First-principles data

The (100) surface of zirconium telluride Zr₂Te (space group No. 12) (22.8 Å thick) was studied in r2SCAN meta-GGA, where its D(E) averaged from about 0.2 eV below to about 0.2 eV above EF equals 0.829 states/eV per atom.
Ta (space group Pm-3n) was studied in DFT (PBEsol), where its V/N equals 18 Å³/atom. In the lab, Ta (P-421m) shows a volume of 18.44 Å³/atom (295 K, diffraction).
BaCaTe2 (space group R-3m) was studied in DFT (PBEsol), where its V/N equals 36 Å³/atom.
Within r2SCAN meta-GGA, the (110) surface of Rh4Pt5 (space group I4/mmm) (11.6 Å film) is found to have a mean distance to the closest neighbouring atom of 2.688 angstrom, a z_max − z_min of the slab's atomic positions of 9.572 angstrom and a minimum distance between any two atoms of 2.661 angstrom.
The (001) surface of NbWMo2C2 (space group P21) (12.1 Å film) was studied in DFT (PBEsol), where its E_surf equals 3.5 J m-2.
Within HSE06 hybrid DFT, the (110) surface of Ca-Mg-In compound Ca₃MgIn₄ (space group No. 123) (5.3 Å thick) (remark: doubtful: the cells may differ in a second way, such as a distortion that only some of them made, so their differences needn't come from the stated change) is found to have a work function φ of 3.1 eV.
A neutral vacant Hg site (VHg) (next to 4 Te) in HgZn₂SeTe₂ (space group No. 156) (pure-element reservoirs, 36-atom supercell) was studied in r2SCAN meta-GGA, where its formation energy E_f equals 1.1 eV.
a SbTeSe(100) slab (space group No. 12) (18.8 Å thick) was studied in DFT (PBEsol), where its E_surf equals 0.2 J m-2.
The (100) surface of yttrium niobium silicide YNbSi (space group No. 139) (5.9 Å thick) was studied in DFT (PBEsol), where its E_surf equals 2.0 J m-2.
A neutral S vacancy (next to 3 Ga) in In3Ga5Se6S2 (space group Pm) (32-atom cell) was studied in HSE06+D3(BJ) (remark: doubtful: the cell, or its vacuum, may be too small for this result), where its calculated max. energy gap near EF equals 1.259 eV and its calculated E_LUMO − E_HOMO equals 1.259 eV.
A neutral vacant Rh site (VRh) (4-fold site) in LaRh₆Si₃Sb (space group No. 187) (pure-element reservoirs, 33-atom supercell) was studied in OFR2 (remark: doubtful: it includes the strain energy of another functional's geometry), where its formation energy E_f equals 1.1 eV.
Within r²SCAN+SOC, a neutral vacant F site (VF) in platinum silver fluoride PtAgF₆ (space group No. 148) (32 atoms per supercell) is found to have a D(E) averaged from about 0.4 eV below to about 0.4 eV above EF of 0.616 states/eV per atom.
the zirconium zinc indium carbide Zr₄ZnInC₂ (space group No. 187) was studied in PET-OMat-S (machine-learned potential), where its E_form equals -0.7 eV atom⁻¹.
BaTiP₂O₈ (space group No. 147) was studied in HSE12s, where its median energy of optical transitions equals 12.34 eV.
Within r2SCAN meta-GGA, the neutral H interstitial (Hᵢ) in silver copper tin telluride AgCuSnTe₃ (space group No. 11) (pure-element reservoirs, 24-atom supercell) is found to have a formation energy E_f of 0.4 eV.
A substitutional Se impurity at the I site (SeI) in potassium dichloroiodate(I) (KICl₂) (space group No. 166) (site fraction 1/7) was studied in HSE06 hybrid DFT, where its net spin magnetisation per cell equals 1 μB and its largest single-site spin moment (m_max) equals 0.560 μB.